Simulation summary

Compound; Space group; Functional; Result; experiment
magnesium beryllium nitride MgBe2N2; P-3m1; DFT (LDA); mean atomic volume 7.3 Å3/atom; volume = 7.70 Å³/atom (diffraction)
Cd7Sn; P4/mmm; DFT-PBEsol; bulk modulus B 59 GPa; -